Calculated properties

At the vdW-DF-cx level, Rb4SSe (P4/mmm) (biaxial ε_∥ = +1%, (001) plane) shows a computed E_gap of 1.9 eV.
According to HSEsol, intermetallic Hf3Ta3Sn2 (R32) has a computed E_gap of 0.0 eV.
According to r²SCAN+rVV10, intermetallic MoAl5 (P-62m) has a computed E_gap of 0.0 eV.
At the HSE06 hybrid DFT level, Al7P2As3Sb2 (R3m) shows a computed E_gap of 0.9 eV.
At the HSE06 hybrid DFT level, Cu4ZrS4 (copper zirconium sulfide) (I-42m) (biaxial ε_∥ = +1.6%, (110) plane) shows a computed E_gap of 2.9 eV.
According to HSE06 hybrid DFT, NbMo3 (Fm-3m) has a computed E_gap of 0.0 eV.
According to r2SCAN meta-GGA, Al3GaAs3Sb (Cm) (biaxial ε_∥ = -1%, (100) plane) has a computed E_gap of 1.1 eV.
At the HSE06 hybrid DFT level, Sr2BN2Cl (R-3m) (on the lattice of Sr2BN2Br) shows a computed E_gap of 3.4 eV.
According to TM, AgZn3InS5 (silver zinc indium sulfide) (P1) (P = 2 GPa) has a computed E_gap of 1.5 eV.
At the DFT (PBEsol) level, VTe4 (P4/mcc) (on the lattice of TaTe4) shows a computed E_gap of 0.0 eV.
At the PBE0 level, InB4NAs4 (R3m) (biaxial ε_∥ = +2.4%, (10-10) plane) shows a computed E_gap of 1.3 eV.
At the r2SCAN meta-GGA level, CdTe (cadmium telluride) ((110) in-plane biaxial strain of +2%, no out-of-plane cell relaxation) shows a computed E_gap of 1.0 eV. In the lab, unstrained CdTe (zinc blende, F-43m) shows a band gap of 1.5 eV.
According to HSE06 hybrid DFT, YInN2 (yttrium indium nitride) (I4_1/amd) (same cell size and shape as ScInN2) has a computed E_gap of 2.8 eV.
At the HISS level, MnP-type VS (strained +2.25% in shear between [001] and [100]) shows a computed E_gap of 0.0 eV.
At the HSE06 hybrid DFT level, Nb2ZrTiN4 (niobium zirconium titanium nitride) (P3m1) (same cell size and shape as Hf2ZrTiN4) shows a computed E_gap of 0.0 eV.
At the HSE06 hybrid DFT level, GaInS2Se (Cm) ((001) in-plane biaxial strain of +2.25%, no out-of-plane cell relaxation) shows a computed E_gap of 1.3 eV.
According to r2SCAN meta-GGA, intermetallic TaW4 (P-1) has a computed E_gap of 0.0 eV.
At the r2SCAN meta-GGA level, HfTiPd2W2 (Imm2) (+0.75% uniaxial strain along [010]) shows a computed E_gap of 0.0 eV.
At the HSE06 hybrid DFT level, PdHf2Te3Se3 (R3) shows a computed E_gap of 0.5 eV.
According to DD-r²SCANH, AlNbO4 (aluminum niobium oxide) (Cmmm) ((100) in-plane biaxial strain of +2%, no out-of-plane cell relaxation) has a computed E_gap of 3.7 eV.
At the HSE06 hybrid DFT level, intermetallic CaPtAl3 (I4mm) shows a computed E_gap of 0.0 eV.
At the HSEsol level, intermetallic NbNiCo4 (F-43m) (same cell size and shape as NbIrCo4) shows a computed E_gap of 0.0 eV.
According to HSE06 hybrid DFT, Ti4CN3 (R-3m) has a computed E_gap of 0.0 eV.
At the HSE12s level, Sn3O4 (P21/c) (+2% uniaxial strain along [001], other dimensions held) shows a computed E_gap of 2.5 eV. Measurements on Sn3O4 (P21/c) find a band gap of 2.61 eV (nanostructure, diffuse reflectance).
At the HSE06 hybrid DFT level, Si4C3Ge (I-42m) shows a computed E_gap of 0.8 eV.
According to HSE06 hybrid DFT, BaAgSi6 (barium silver silicide) (P4/mmm) (same cell size and shape as BaAgGa6) has a computed E_gap of 0.0 eV.
At the DFT-LDA level, intermetallic TaPt2 (Immm) shows a computed E_gap of 0.0 eV.
According to r²SCAN+D3(BJ), BiAlO3 (bismuth aluminum oxide) (R-3) has a computed E_gap of 3.4 eV.
At the r2SCAN meta-GGA level, PdAuAgCu (I-4m2) shows a computed E_gap of 0.0 eV.
At the r2SCAN meta-GGA level, Fe2InPb (Imm2) shows a computed E_gap of 0.0 eV.
According to HSE06 hybrid DFT, Ba4FeCuO6 (barium iron copper oxide) (C2/m) has a computed E_gap of 2.7 eV.
According to DFT (PBEsol), La4In2O (I4/mmm) has a computed E_gap of 0.0 eV.